compound & space group & measured & functional & formation energy from the elements [eV atom⁻¹] \\
\hline
Ca$_{5}$Os$_{2}$N$_{6}$ & I4/mmm & - & PBE & -0.54 \\
La4N2S3 & C2/m & - & PBE & -1.93 \\
AlSe$_{6}$Br$_{3}$ & P$\bar{1}$ & - & r2SCAN+D4 & -0.48 \\
AlH$_{3}$ & Cmcm & AlH3 (R-3c): formation enthalpy = -11.4 kJ/mol (powder, calorimetry) & r2SCAN & -0.06 \\